Crystal  Symmetry  System  observed  Theory  Remark  Result
C1 Li1  Immm, No. 71  biaxially strained by +2% in the (001) plane  unstrained C1 Li1 (Immm): volume 11.99 Å³/atom (diffraction)  MACE-MPA-0 (machine-learned potential)  -  mean atomic volume 12 A^3/atom
SrCaTi2O6  P4/mmm  -  -  mBJ  -  calculated direct gap E_g,dir 3.010 eV
LaCoPdSi2  I-4m2  -  -  PBE  -  density of states within about 0.2 eV of the Fermi energy 0.581 states/eV per atom; degree of spin polarisation around E_F -2.40 %; max. atomic spin moment m_s 0.963 Bohr magnetons
SrSi2  I4/mmm  -  SrSi2 (P4132): volume 23.26 Å³/atom (diffraction)  optB88-vdW  -  mean atomic volume 29 A^3/atom
1T-hafnium diselenide  -  (0001) in-plane biaxial strain of -3%, no out-of-plane cell relaxation  -  PET-MAD-S 1.6+D3(BJ) (machine-learned potential)  -  lowest ω_opt(Γ) (< 0 if imaginary) 114.0 cm⁻¹
As1 Ga1 In3 P1 Sb2  Pmm2, No. 25  uniaxial strain ∥ [001]: -1%  -  PBEsol  -  cell length a 4.347 angstrom; b-axis length 8.756 angstrom; c 6.097 angstrom; ρ 5.464 g/cm^3; average nearest-neighbor distance ⟨d_NN⟩ 2.576 angstrom; minimum first-shell distance around Ga 2.538 angstrom
beta-germanium nitride  P63/m, No. 176  -  Ge3N4 (phase not stated): formation enthalpy -65.3 kJ/mol (298 K)  LDA  doubtful: it includes the strain energy of another functional's geometry  heat of formation -0.5 eV per atom
Cd2I3Cl  R-3m  +1.6% biaxial strain in the (0001) plane, other dimensions held  -  PBEsol+D3(BJ)  -  CBM effective mass 0.47 mₑ
Cu4InGa3O8  P-3m1  -1.5% biaxial strain in the (0001) plane  -  PBE  -  calculated energy band gap 0.5 eV
W2Se3Te  P3m1  +1% biaxial strain in the (0001) plane  -  optB88-vdW  -  CBM effective mass 0.48 mₑ
GeSi9  I-4  -2.4% biaxial strain in the (001) plane  -  PBE  -  calculated energy band gap 0.3 eV
Li1 Mo3 O4  Cmmm, No. 65  at a pressure of 20 GPa  -  r²SCAN  -  density of states within about 0.2 eV of the Fermi energy 0.420 states/eV per atom
Be1 S2 Zn1  P3m1, No. 156  -  -  PBE  -  lowest ω_opt(Γ) (< 0 if imaginary) 110.3 cm⁻¹; ⟨ε_∞⟩ 5.537
Co1 Cu1 Ni1 Pt1  Pmmm, No. 47  -  -  PBE  -  heat of formation 0.0 eV per atom
Ag1 Ga2 Ti1  P4/mmm, No. 123  -  -  PBEsol  -  density of states within about 0.2 eV of the Fermi energy 0.440 states/eV per atom; Fermi-surface average of v_F 4.864 10⁵ m/s; orientationally averaged unscreened plasma frequency 4.550 eV; in-plane Drude plasma frequency 4.132 eV; c-axis unscreened plasma energy 5.287 eV; (ρλ)_avg over directions 13.78 10⁻¹⁶ Ω m²
Al2 Ga1  P-3m1, No. 164  -  -  PBE  -  cell length a 2.892 angstrom; c 7.086 angstrom; ρ 4.000 g/cm^3; average nearest-neighbor distance ⟨d_NN⟩ 2.872 angstrom
N5 Ti4 Zr1  I4/m, No. 87  biaxially strained by -1% in the (001) plane  -  GFN1-xTB (tight binding)  -  mean atomic volume 9 A^3/atom
lanthanum dititanate (La2Ti2O7)  Fd-3m, No. 227  in the La2Zr2O7 lattice  -  PBEsol  doubtful  directionally averaged hole effective mass (harmonic mean) 0.671 mₑ
Cr1 O9 Ru2 Sr3  Cmcm, No. 63  -  -  PBE+U  -  cell length a 5.622 angstrom; b-axis length 9.706 angstrom; c 13.88 angstrom
germanium selenide (GeSe)  -  2D sheet  -  HSE06  -  CBM depth below vacuum 3.1 eV
Ga3 In2 Sb5  I-4m2, No. 119  -  -  PET-OMat-S+D3(BJ) (machine-learned potential)  -  heat of formation -0.1 eV per atom
magnesium chloride (MgCl2)  P42/mnm, No. 136  biaxially strained by -1% in the (001) plane  -  PBE  without LO-TO splitting  highest optical phonon frequency at Γ 303 cm⁻¹
rutile vanadium dioxide  -  biaxially strained by -2.4% in the (110) plane  -  PBEsol  doubtful  ΔE vs. the undeformed cell 22.72 meV/atom
Ag1 Au2 In1  P-6m2, No. 187  -  -  PBE  -  heat of formation 0.0 eV per atom